{"compound": "Hf2TiSnO8", "space_group": "Immm", "system": "[010] axis strained uniaxially by +1.5%", "method": "PBEsol", "hole mass (harmonic mean over directions) [m_e]": 1.923, "energy relative to the unstrained cell [meV/atom]": 2.674, "uniaxial stress, positive in tension [GPa]": 5.106}
{"compound": "MnCo7", "space_group": "P4/mmm", "method": "PET-OMat-S (machine-learned potential)", "energy of formation [eV per atom]": 0.04}
{"compound": "Be3ZnS2Se2", "space_group": "R3m", "method": "PBEsol", "volume [Å³ per atom]": 16.8}
{"compound": "Li2TaSbO6", "space_group": "C2/m", "method": "LDA", "density [g/cm³]": 5.984, "mean distance to the nearest neighbour [Å]": 1.990, "lattice constant a [Å]": 5.036, "lattice constant b [Å]": 9.450, "lattice constant c [Å]": 9.923, "β of the conventional cell [°]": 104.1}
{"compound": "AlN", "space_group": "Fm-3m", "method": "PBE", "volume [Å³ per atom]": 8.4, "expt.": "AlN (P63mc): volume 10.43 Å³/atom (diffraction)"}
{"compound": "NaMgAs", "space_group": "P4/nmm", "system": "+1.2% (001) biaxial strain", "method": "PBE", "strain normal to the (001) plane [%]": -0.742}
{"compound": "ordered In0.5Ga0.5S0.25Se0.75", "space_group": "P3m1", "system": "-3% [11-20] uniaxial strain, lateral dimensions fixed", "method": "HSE06", "calculated band gap [eV]": 1.48}
{"compound": "WGeSi", "space_group": "Cmcm", "method": "LAK", "remark": "doubtful", "density of states within about 0.2 eV of the Fermi level [states/eV per atom]": 0.088}
{"compound": "FeO4", "space_group": "C2/c", "method": "PET-OMAD-S+D3(BJ) (machine-learned potential)", "volume [Å³ per atom]": 12.7}
{"compound": "MgCdHg8Se10", "space_group": "P3m1", "method": "MACE-MPA-0 (machine-learned potential)", "lowest optical phonon at the zone centre (negative if imaginary) [cm⁻¹]": 11.17}
{"compound": "WS3", "space_group": "Cmcm", "method": "PBE", "energy of formation [eV per atom]": -0.16}
{"compound": "Li2PdCd", "space_group": "Fm-3m", "method": "r2SCAN", "remark": "without LO-TO splitting", "top optical phonon [cm⁻¹]": 400}
{"compound": "Y4Pd4AlBi", "space_group": "P4/m", "system": "[100] axis strained uniaxially by +3%", "method": "MACE-MPA-0 (machine-learned potential)", "energy relative to the unstrained cell [meV/atom]": 2.992, "uniaxial stress, positive in tension [GPa]": 1.385}
{"compound": "Ti2Co3Al3", "space_group": "P-4m2", "method": "RPBE", "density of states within about 0.2 eV of the Fermi level [states/eV per atom]": 0.975}
{"compound": "PbSnI4", "space_group": "R-3m", "method": "LDA", "calculated smallest direct gap [eV]": 1.759}
{"compound": "ordered Cd0.75Zn0.25Cl2", "system": "isolated sheet", "method": "LDA", "ionization potential [eV]": 7.90}
{"compound": "AgLiSb2F12", "space_group": "R-3m", "system": "at p = 5 GPa", "method": "PBE", "calculated band gap [eV]": 1.41}
{"compound": "ordered ScVGe0.5Si0.5", "space_group": "P4mm", "method": "PBEsol", "energy of formation [eV per atom]": -0.67}
{"compound": "Ir2PtNiSi4", "space_group": "Pm", "method": "PBE", "volume [Å³ per atom]": 14.3}
{"compound": "ordered In0.5Ga0.5AlSe3", "space_group": "R3", "method": "GW (G0W0@PBE)", "remark": "doubtful: the step to a band edge, which was taken from another method's bands, may not hold here", "calculated smallest direct gap [eV]": 1.028}
{"compound": "EuAu3In3", "space_group": "Pmmn", "method": "PBE+U", "largest spin moment on one atom [μB]": 6.740}
{"compound": "ordered Ba0.5Sr0.5Zr0.5Hf0.5O3", "space_group": "Pmmm", "system": "at p = 5 GPa", "method": "PBE0@PBE", "calculated smallest direct gap [eV]": 6.098}
{"compound": "chalcopyrite MgSiAs2", "space_group": "I-42d", "method": "SevenNet-0 (machine-learned potential)", "bulk modulus [GPa]": 59}
{"compound": "gamma-TiCu", "system": "at p = 8 GPa", "method": "PBEsol", "change in volume [%]": -4.824}
{"compound": "NdS", "space_group": "Fm-3m", "system": "[001] axis strained uniaxially by -2.4%", "method": "CHGNet 0.3.0 (machine-learned potential)", "energy relative to the unstrained cell [meV/atom]": 5.929, "uniaxial stress, positive in tension [GPa]": -3.470}
{"compound": "ZrAg5", "space_group": "F-43m", "method": "r2SCAN+rVV10", "density of states within about 0.2 eV of the Fermi level [states/eV per atom]": 0.594}
{"compound": "GaVO4", "space_group": "P-421m", "method": "PBEsol", "lattice constant a [Å]": 4.581, "lattice constant c [Å]": 5.758, "density [g/cm³]": 5.076, "mean distance to the nearest neighbour [Å]": 1.813}
{"compound": "α-SnSe", "space_group": "Pnma", "system": "under +0.75% shear between [001] and [100]", "method": "HSE06", "calculated smallest direct gap [eV]": 1.148, "expt.": "unstrained SnSe (Pnma): smallest direct gap 1.3 eV (bulk)"}
{"compound": "GeHfO3", "space_group": "Amm2", "system": "at p = 9 GPa", "method": "PBE0", "calculated smallest direct gap [eV]": 4.813}
{"compound": "VGeSi", "space_group": "Fdd2", "method": "PW91", "remark": "doubtful: it includes the strain energy of another functional's geometry", "energy of formation [eV per atom]": -0.21}
{"compound": "LuAl2GaO6", "space_group": "R3", "method": "HSE06", "calculated band gap [eV]": 6.09}
{"compound": "rock-salt TiN", "method": "AM05", "density of states within about 0.2 eV of the Fermi level [states/eV per atom]": 0.404, "mean Fermi velocity [10⁵ m/s]": 7.308, "shear modulus (Hill average) [GPa]": 198.7, "Young's modulus (Hill average) [GPa]": 489.3, "elastic constant C11 [GPa]": 644.5, "elastic constant C12 [GPa]": 132.6, "expt.": "shear modulus 173 GPa (Brillouin scattering), Young's modulus 440 GPa, C11 625 GPa (cubic), C12 165 GPa (cubic)"}